Within r²SCAN+rVV10, BN (P63/mmc) is found to have a formation energy from the elements of -1.4 eV atom⁻¹. In experiments on it, the formation enthalpy is -250.7 kJ/mol (powder, 298.15 K, fluorine bomb calorimetry).
CdMg2S4Zn (I-42m) was studied in HSE06 (remark: with a line 94% as strong at 264 cm⁻¹), where its ν (strongest IR line, HSE06) equals 341 cm⁻¹.
Within r²SCAN+rVV10, the (021) face of AsAu3Te4 (Pmn21) (remark: perhaps lowered by a distortion) is found to have an E_surf of 0.3 J/m^2.
Within Boltzmann equation in r²SCAN+rVV10, with Mg's mass set to 112, AgInMg2S4 (Cm) (temperature: 300, mass of: Mg, mass: 112.0) is found to have an orientation-averaged phonon thermal conductivity at room temperature from the Boltzmann transport equation using r²SCAN and a modified mass for one element of 1.26 W/m·K, a phonon thermal conductivity κ_ph in the highest-κ direction at room temperature, from the Boltzmann equation with r2SCAN and a modified mass for one element of 1.73 W/m·K, a minimum over directions of the lattice thermal conductivity κ_l at room temperature from r2SCAN Boltzmann transport with mass substitution on one element of 1.00 W/m·K, a ratio of maximum to minimum directional lattice thermal conductivity at room temperature from the Boltzmann transport equation with r2SCAN and an altered atomic mass for one element of 1.74, an isotopically pure average lattice thermal conductivity at room temperature (r2SCAN, BTE, one element's mass changed) of 1.29 W/m·K and a mean relative phonon linewidth at room temperature (BTE, r2SCAN, one element's mass changed) of 3.03 %.
Ti6C2N (P42/mnm) was studied in anisotropic Eliashberg theory in r²SCAN, where its anisotropic Eliashberg T_c (r2SCAN, with any spin-orbit correction) equals 0.4 K.
Within r2SCAN, Fe6Co (R-3m) is found to have an intermediate-to-maximum principal plasma frequency ratio of 1, a flat-surface solar absorptance of 39 %, a daylight transmittance at a film thickness of 10 nm of 23 %, a negative of the ratio of the real to the imaginary part of the permittivity at 633 nm of 0.08, a reflectivity R(λ = 633 nm) of 55 % and a reflectance difference between polarizations at 633 nm of 0 points.
The (111) face of La2O7Zr2 (C2/m) was studied in r2SCAN, where its E_surf equals 0.9 J/m^2.
Er6LiS8 (Fm-3m) was studied in phonons alone in PBEsol, at 300 K, where its electron MFP at room temperature equals 11.6 nm.